K2Na2SeTe [P4mm] | DFT (LDA) | volume: 29 Å³ per atom
GeMgNi [P4/nmm] | MACE-MPA-0 (machine-learned potential) | volume: 16 Å³ per atom; vs measured: GeMgNi (Pnma): volume = 15.25 Å³/atom (293 K, diffraction)
AgAuTi4 [P4/mmm] | DFT-HSE06 | volume: 17 Å³ per atom
As3Co4S4Sb [P1] | DFT-r2SCAN | volume: 15 Å³ per atom
CdI2-type S2Si | HSE06+D3 | volume: 18 Å³ per atom; vs measured: S2Si (I-42d): volume = 21.34 Å³/atom (diffraction)
Ni3Sr2 [Immm] | AM05 | volume: 19 Å³ per atom
GeTe2Y3 [C2/m] | DFT-PBEsol | volume: 27 Å³ per atom
Ge2SSn2Te3 [Pm] | rVV10 | volume: 30 Å³ per atom
HgMgP4Si2 [I-4] | DFT-PBEsol | volume: 21 Å³ per atom
B2CdO6Pb [R-3] | DFT-HSE06 | volume: 11 Å³ per atom
Ca2SSe [P4/mmm] | DFT (LDA) | volume: 23 Å³ per atom
CaI6MgV [P312], +1% equibiaxial strain in (0001) | r2SCAN+D3(BJ) | volume: 36 Å³ per atom
Hf2S4Se2Zr [P3m1] | vdW-DF-cx | volume: 22 Å³ per atom
Sc2InN3 [Immm] | DFT-r2SCAN | volume: 12 Å³ per atom
Co2Fe [C2/c], ε_[010] = -1.2%, uniaxial | EAM (force field) | volume: 11 Å³ per atom
Ag2In2MgSr [P-3m1] | DFT-HSE06 | volume: 25 Å³ per atom